DFT results

NaMg2Cd2P3 [R-3m] by HSE06 (remark: without LO-TO splitting) → top zone-centre optical mode 378 cm-1
tin disulfide (SnS2) [Fd-3m, no. 227], uniaxial strain ε = -2.4% along [001] by CHGNet 0.3.0 (machine-learned potential) (remark: without LO-TO splitting) → top zone-centre optical mode 295 cm-1; vs measured: unstrained SnS2 (P-3m1): highest zone-centre phonon 339 cm⁻¹ (single crystal, room-temperature far-infrared reflectivity)
ordered Ga0.6Al0.4As0.6P0.4 [Cm, no. 8] by PBEsol (remark: without LO-TO splitting) → top zone-centre optical mode 427 cm-1
ordered MgSi0.75Ge0.25N2 [P1, no. 1], uniaxial strain ε = +2.4% along [010] by PBEsol (remark: without LO-TO splitting) → top zone-centre optical mode 914 cm-1
gallium tantalate (GaTaO4) [Cmmm, no. 65], uniaxial strain ε = +2% along [100] by PBEsol (remark: without LO-TO splitting) → top zone-centre optical mode 787 cm-1
strontium stannate (SrSnO3) [Imma, no. 74], +1.5% [010]/[100] shear strain by r²SCAN (remark: without LO-TO splitting) → top zone-centre optical mode 764 cm-1
BeCu2SnTe4 [I-4], -0.8% uniaxial strain along [100] by r²SCAN (remark: without LO-TO splitting) → top zone-centre optical mode 422 cm-1
ZrNbAl4 [F-43m], +1% biaxial strain in the (001) plane, other dimensions held by r²SCAN (remark: without LO-TO splitting) → top zone-centre optical mode 509 cm-1
Si3C [Imm2, no. 44], -4.5% isotropic strain within the (001) plane by GFN1-xTB (tight binding) (remark: without LO-TO splitting) → top zone-centre optical mode 651 cm-1
CuGa2AsS2 [I-4m2, no. 119], uniaxial strain ε = -2% along [100] by PBEsol (remark: without LO-TO splitting) → top zone-centre optical mode 350 cm-1
CaCuB [P-6m2, no. 187] by LDA (remark: without LO-TO splitting) → top zone-centre optical mode 436 cm-1
ordered Hg0.5Cd0.25Zn0.25O [I-42m, no. 121] by PET-OMat-S (machine-learned potential) (remark: without LO-TO splitting) → top zone-centre optical mode 465 cm-1
Rb2InScS4 [P2/m], on the lattice of Rb2YScS4 by PBEsol (remark: without LO-TO splitting) → top zone-centre optical mode 286 cm-1
A15 V3Sb [Pm-3n] by MACE-MPA-0 (machine-learned potential) (remark: without LO-TO splitting) → top zone-centre optical mode 162 cm-1
Lu4SnC2Bi [P-6m2, no. 187] by r²SCAN (remark: without LO-TO splitting) → top zone-centre optical mode 503 cm-1
Zr3S2Se4 [R3], at 1 GPa by r²SCAN+D3(BJ) (remark: without LO-TO splitting) → top zone-centre optical mode 310 cm-1